r2SCAN+rVV10 run on Sr2SnSeS3 (space group Ama2) (remark: without LO-TO splitting) finished: highest zone-center phonon = 358 cm-1
r²SCAN run on Pb3(IO3)2Cl4 (space group C2/c) (remark: without LO-TO splitting) finished: highest zone-center phonon = 778 cm-1
r2SCAN+U run on wolframite-type iron orthovanadate (remark: without LO-TO splitting) finished: highest zone-center phonon = 815 cm-1
r²SCAN run on (NH4)2NaGaF6 (space group Fm-3m) (remark: has imaginary modes; without LO-TO splitting) finished: highest zone-center phonon = 3494 cm-1
r²SCAN run on qatranaite (CaZn2(OH)6·2H2O) (remark: without LO-TO splitting) finished: highest zone-center phonon = 3784 cm-1
r²SCAN run on B11 TiAg (remark: without LO-TO splitting) finished: highest zone-center phonon = 302 cm-1
r2SCAN+rVV10 run on molybdenum(IV) telluride (space group P-6m2) (remark: without LO-TO splitting) finished: highest zone-center phonon = 292 cm-1 [expt.: MoTe2 (P63/mmc): highest zone-centre phonon = 290 cm⁻¹ (micro-Raman)]
r²SCAN run on α-PbO2-type germanium(IV) oxide (remark: without LO-TO splitting) finished: highest zone-center phonon = 820 cm-1 [expt.: GeO2 (rutile-type, P42/mnm): highest zone-centre phonon = 873 cm⁻¹ (300 K, micro-Raman spectroscopy)]